| formula | symmetry | system | functional | remark | result | measured |
|---|---|---|---|---|---|---|
| trigonal Na2SeO | P31m, No. 157 | - | DFT (LDA) | - | CBM effective mass 0.40 m_e | - |
| orthorhombic Au3NbS2Te2 | Cmm2, No. 35 | - | DFT-PBEsol | - | calculated density 8.283 g/cm³; mean nearest-neighbor separation 2.452 Å; b-axis lattice constant 8.713 Å; c 5.890 Å | - |
| monoclinic barium tellurite | P21/m, No. 11 | - | DFT-PBEsol | doubtful | a-axis lattice constant 4.547 Å | a = 4.633, b = 5.943, c = 7.104 Å (X-ray diffraction, on the paper's own axes) |
| melilite Sr2CoSi2O7 | - | - | PBE+U | - | enthalpy of formation -3.10 eV per atom | - |
| trigonal Mo2Si3C5 | P3m1, No. 156 | - | DFT (LDA) | doubtful: it includes the strain energy of another functional's geometry | enthalpy of formation 0.18 eV per atom | - |
| tetragonal PbGeSi14 | P-42m, No. 111 | - | hybrid DFT (HSE06) | - | calculated band-gap energy 0.54 eV | - |
| hexagonal TlGaSeTe | P-6m2, No. 187 | at 1 GPa | PBE+D3(BJ) | - | cell volume per atom 29.3 Å³ per atom | - |
| C11b TaNi2 | - | +2.25% biaxial strain in the (100) plane | DFT-PBE | - | lowest zone-centre optic mode frequency (negative when imaginary) 163.1 cm⁻¹ | - |
| MnP-type nickel monosilicide | - | - | DFT (LDA) | doubtful: it includes the strain energy of another functional's geometry | E − E(P213) -106.5 meV atom⁻¹ | - |
| L12-ordered AgAu3 | - | +1.5% biaxial strain in the (001) plane | SevenNet-l3i5 (machine-learned potential) | - | strain energy 1.500 meV atom⁻¹; avg. in-plane stress (+ = tension) 0.844 GPa | - |
| Sn2Ga2Te5 | P-3m1 | - | r2SCAN+SOC | doubtful | N(EF) 0.487 states/eV per atom | - |
| trigonal ordered ZnS0.5Te0.375Se0.125 | P3m1, No. 156 | - | HSE06@PBE | - | calculated band-gap energy 1.28 eV | - |
| hexagonal W2MoSnS8 | P-6m2, No. 187 | - | GFN1-xTB (tight binding) | doubtful: it relaxed to a cell whose proportions differ from the given one's by over 8% | bulk modulus B 68 GPa | - |
| orthorhombic Hf3Ni2Si3 | Cmcm, No. 63 | +1.2% biaxial strain in the (100) plane | PET-MAD-S 1.6 (machine-learned potential) | - | strain energy 3.139 meV atom⁻¹; avg. in-plane stress (+ = tension) 2.707 GPa | - |
| trigonal ordered AlP0.5As0.5 | P3m1, No. 156 | +0.5% uniaxial strain along [11-20] | DFT (r2SCAN) | - | total (electronic + ionic) dielectric constant 9.9 | - |
| hcp cobalt | - | - | DFT-PBEsol | - | orientationally averaged ρλ figure of merit 6.055 10⁻¹⁶ Ω m²; ρ0λ within the basal plane 7.055 10⁻¹⁶ Ω m²; (ρλ)_c 4.717 10⁻¹⁶ Ω m² | Co (P63/mmc): product of resistivity and mean free path 12.2 10⁻¹⁶ Ω m² (film, by Fuchs' model, Fuchs-Sondheimer fit of resistivity against thickness) |
| CaPbHf2O6 | P4/mmm | - | DFT-PBE | - | G_Hill 81.55 GPa; aggregate Young's modulus Y (VRH) 209.3 GPa; C11 327.8 GPa; C12 78.21 GPa; C13 78.05 GPa | - |
| orthorhombic Hf3Ru2CoAs3 | Amm2, No. 38 | - | DFT-PBE | - | enthalpy of formation -0.76 eV per atom | - |
| H2PbNi2As2O10 | C2/m | - | DFT-PBE | not the ground state | total magnetic moment per atom 0.12 μB/atom | - |
| monoclinic Ca2Mg4AsBi3 | Cm, No. 8 | - | MACE-MPA-0 (machine-learned potential) | without LO-TO splitting | highest Γ-point phonon frequency 256 cm⁻¹ | - |
| hexagonal cadmium sulfide | - | -2.4% biaxial strain in the (0001) plane, other dimensions held | PET-MAD-S 1.6+D3(BJ) (machine-learned potential) | without LO-TO splitting | highest Γ-point phonon frequency 326 cm⁻¹ | CdS (F-43m): highest zone-centre phonon 246 cm⁻¹ (film, 4.1 nm, 100 K, in situ resonant Raman) |
| wurtzite boron phosphide | - | -2% biaxial strain in the (0001) plane | DFT-PBE | - | lowest zone-centre optic mode frequency (negative when imaginary) 217.5 cm⁻¹; orientationally averaged electronic relative permittivity εr,∞ 9.145 | unstrained BP (F-43m): electronic permittivity 7.8 (300 K) |
| HfZr2TiSe8 | I-42m | - | DFT-PBEsol | - | enthalpy of formation -1.03 eV per atom | - |
| trigonal GeSi2 | P-3m1, No. 164 | -1% biaxial strain in the (0001) plane | SevenNet-0 (machine-learned potential) | - | strain energy 2.000 meV atom⁻¹; avg. in-plane stress (+ = tension) -1.521 GPa | - |